Calculated properties

orthorhombic osmium diboride (space group Pmmn) | r2SCAN meta-GGA | bulk resistivity at room temperature: 25.9 μΩ cm [expt.: resistivity 36 μΩ cm (orthorhombic, ceramic, 300 K, four-probe ac resistivity)]
AuBSe2 (space group I-42d) | SOGGA11 | heat of formation: 0.16 eV per atom
LuIrF6 (space group R-3) | r2SCAN meta-GGA (remark: doubtful) | directionally averaged hole effective mass (harmonic mean): 3.984 m_0
NiCoO2 (space group R-3m) | MACE-MPA-0 (machine-learned potential) | average volume per atom: 10.5 Å³/atom